First-principles data

When Ga7Cu (Fm-3m, cubic) (on the lattice of AgGa7) is calculated with PET-OMat-S (machine-learned potential) (remark: without LO-TO splitting), the top optical phonon is 134 cm⁻¹. We ran vdW-DF-C09 on L-Mg2NF and found that its volume is 11 Å³ per atom. In experiments on Mg2NF (I41/amd), the volume is 11.00 Å³/atom (diffraction). We ran PBEsol on TaScB4 (P6/mmm, hexagonal) and found that its density of states within about 0.2 eV of the Fermi level is 0.150 states/eV per atom, its Drude plasma energy (mean over directions) is 4.443 eV, its Drude plasma energy (in the basal plane) is 4.788 eV, its Drude plasma energy (along c) is 3.657 eV, its resistivity times mean free path, ρλ (mean over directions) is 18.93 10⁻¹⁶ Ω m² and its resistivity times mean free path, ρλ (in the basal plane) is 15.95 10⁻¹⁶ Ω m². When Sn4Cu2Fe (I4/mmm, tetragonal) is calculated with optB86b-vdW, the density of states within about 0.2 eV of the Fermi level is 0.481 states/eV per atom. When ordered HfS0.5Se1.5 (P-1, triclinic) is calculated with rVV10, the lowest optical phonon at the zone centre (negative if imaginary) is 46.64 cm⁻¹. When Pd2NiTi (P4/mmm, tetragonal) (at 6 GPa) is calculated with r2SCAN+rVV10, the volume is 13 Å³ per atom. When Si2STeSe2 (Cm) is calculated with DD-RSH-CAM, the calculated band gap is 2.9 eV. When Mo3HfC4 (Cmmm, orthorhombic) is calculated with PET-OMat-S (machine-learned potential), the lowest optical phonon at the zone centre (negative if imaginary) is -187.3 cm⁻¹. We ran HSE06 on Sn2Ge3C (P3m1, trigonal) and found that its calculated band gap is 0.0 eV. We ran r2SCAN on BaAu2GeTe4 (I222) and found that its lowest optical phonon at the zone centre (negative if imaginary) is 16.87 cm⁻¹. When ZnBeSe2 (Pmn21, orthorhombic) is calculated with GW (G0W0 from r2SCAN), the calculated band gap is 3.6 eV. We ran rVV10 on W3Se2Te4 (P-6m2, hexagonal) (-1.6% uniaxial strain along [0001]) and found that its volume is 25 Å³ per atom. When ordered Ba0.25Sr0.75AuSb (C2/m, monoclinic) is calculated with r2SCAN, the density is 7.985 g/cm³, the mean distance to the nearest neighbour is 2.987 Å, the lattice constant a is 19.70 Å, the lattice constant b is 4.742 Å, the lattice constant c is 8.206 Å and the β of the conventional cell is 114.6 °. When pyrite-type silicon dioxide (at 3 GPa) is calculated with AM05, the volume is 7 Å³ per atom. Experiment gives SiO2 (P3221) at ambient pressure a volume of 12.58 Å³/atom (298 K, diffraction). When L10 manganese aluminum (+0.5% uniaxial strain along [100]) is calculated with PBEsol, the calculated band gap is 0.0 eV. We ran GFN1-xTB (tight binding) on Ga4BAs5 (R3m) (+1% uniaxial strain along [11-20]) and found that its volume is 22 Å³ per atom. We ran PBEsol on ordered Cd0.2Zn0.8S0.2Se0.8 (R3m, rhombohedral) and found that its elastic Debye temperature is 259.1 K. We ran r2SCAN on Ba2MgIn3 (Cm) and found that its density of states within about 0.2 eV of the Fermi level is 0.484 states/eV per atom. When Ge5C (P21) is calculated with PBEsol, the density of states within about 0.4 eV of the Fermi level is 0.338 states/eV per atom. When bismuth selenoiodide (C2/m, monoclinic) (on the lattice of BiSI) is calculated with r2SCAN+D3(BJ), the mean distance to the nearest neighbour is 2.904 Å and the mean distance from the Se site to its 3 nearest neighbours is 2.791 Å. When ZrLiSe2 (P-3m1, trigonal) is calculated with HSEsol (remark: without LO-TO splitting), the top optical phonon is 338 cm⁻¹. When Ca3La3AlGa2Si3 (C2) is calculated with PBEsol, the lowest optical phonon at the zone centre (negative if imaginary) is 89.80 cm⁻¹. When YInSc3N5 (Imm2, orthorhombic) is calculated with HSE06, the calculated smallest direct gap is 1.775 eV. We ran DD-RSH-CAM+SOC on MgCd3S3Se (Cm) and found that its calculated band gap is 2.7 eV.